{"formula": "ordered Mg0.5Zn0.5S", "sg": "No. 115", "case": "point defect Cu_Mg, 1 out of 8", "xc": "PBEsol", "net μ_spin per cell [Bohr magnetons]": 0.973, "largest atomic spin magnetic moment [Bohr magnetons]": 0.320}
{"formula": "CaGaSiZn2", "sg": "No. 119", "case": "point defect Pb_Ga, 1 out of 5", "xc": "MACE-MPA-0 (machine-learned potential)", "substitution energy [eV]": 1.0}
{"formula": "As3Cd4K", "sg": "No. 166", "experiment": "a = 4.471, c = 35.91 Å (200 K, diffraction)", "xc": "r2SCAN", "a-axis lattice constant [Å]": 4.500, "c-axis length [Å]": 36.17}
{"formula": "Br6GePb2", "sg": "No. 162", "xc": "r2SCAN+rVV10", "me* [m0]": 0.39}
{"formula": "CoCuSnBi", "sg": "P3m1", "case": "(11-20) surface, 8.1 Å film", "xc": "r2SCAN+rVV10", "work function [eV]": 4.5}
{"formula": "Ag4AuIn(100) surface", "sg": "No. 65", "case": "thickness t = 6.1 Å", "xc": "HSE06", "remark": "doubtful: it includes the strain energy of another functional's geometry", "surface energy γ [J/m^2]": 0.8}
{"formula": "InMg2N", "sg": "No. 166", "case": "point defect V_In^×, 28-atom simulation cell", "xc": "HISS", "average DOS within approximately ±0.4 eV of the Fermi level [states/eV per atom]": 0.200}
{"formula": "BaSr", "sg": "P63/mmc", "case": "neutral Sr-on-Ba antisite, 36-atom cell", "xc": "r2SCAN", "average DOS within approximately ±0.4 eV of the Fermi level [states/eV per atom]": 1.484}
{"formula": "Cs4Cl3Br", "sg": "I4/mmm", "case": "(100) surface, 3.5 Å film", "xc": "HSE06", "calculated direct band gap [eV]": 5.168}
{"formula": "ordered GaTe0.5S0.5", "sg": "No. 8", "case": "point defect Te_S^× (site 3 of 3), supercell size: 36 atoms, reference: pure elements", "xc": "rMS-RPBEl", "remark": "doubtful: it includes the strain energy of another functional's geometry", "formation enthalpy [eV]": 0.7}
{"formula": "CdO", "sg": "No. 160", "case": "point defect N_O (site 1 of 3), 1 out of 12", "xc": "PBEsol", "substitution energy [eV]": 4.2}
{"formula": "OSc3Sn", "sg": "No. 221", "case": "point defect V_Sn^×, supercell size: 35 atoms, reference: pure elements", "xc": "PBEsol", "formation enthalpy [eV]": 3.0}
{"formula": "CoIS", "sg": "No. 12", "case": "two-dimensional (2D) nanosheet, 2L", "xc": "HSE06", "ionization potential (IP) [eV]": 5.6}
{"formula": "CoNb2Ru5Ta2", "sg": "No. 8", "xc": "HSE06", "remark": "doubtful: it includes the strain energy of another functional's geometry", "Nb4Ru5Co–Ta4Ru5Co mixing energy (C2/m endmembers as reference) [meV per atom]": 0.163}
{"formula": "Al2InTi3", "sg": "No. 123", "xc": "TM", "average DOS within approximately ±0.4 eV of the Fermi level [states/eV per atom]": 0.840}
{"formula": "FePt2Zr5(100) surface", "sg": "No. 55", "case": "thickness t = 7.2 Å", "xc": "N12", "average DOS within approximately ±0.2 eV of the Fermi level [states/eV per atom]": 0.733}
{"formula": "Mg2N2Zn", "sg": "No. 139", "xc": "HSE03", "calculated band gap [eV]": 1.2}
{"formula": "Al5RuTi", "sg": "No. 123", "case": "point defect Co_Ru, 1 out of 4", "xc": "HSE06", "average DOS within approximately ±0.4 eV of the Fermi level [states/eV per atom]": 0.301}
{"formula": "Fe3GaNi4(100) surface", "sg": "No. 139", "case": "thickness t = 5.3 Å", "xc": "SevenNet-l3i5 (machine-learned potential)", "surface energy γ [J/m^2]": 2.1}
{"formula": "CCoFeGe2La2(010) surface", "sg": "No. 8", "case": "thickness t = 6.0 Å", "xc": "LDA", "work function [eV]": 3.7}
{"formula": "Nb4Sn3", "sg": "No. 139", "case": "point defect Al_Sn (14-fold site), 1 out of 15", "xc": "HSE06", "remark": "doubtful", "substitution energy [eV]": -0.3}
{"formula": "NbPt6Ni2", "sg": "C2/m", "xc": "r2SCAN", "V/N [Å³/atom]": 14}
{"formula": "ZrTaIr2", "sg": "P4/mmm", "case": "(110) surface, 8.4 Å film", "xc": "r2SCAN+SOC", "calculated band gap [eV]": 0.0}
{"formula": "ordered In0.75Al0.25N", "sg": "No. 31", "case": "point defect V_In^× (site 2 of 3), 32-atom simulation cell", "xc": "r2SCAN", "mean outward relaxation of the nearest neighbours around the defect [Å]": 0.170, "maximum atomic displacement in the host lattice [Å]": 0.252}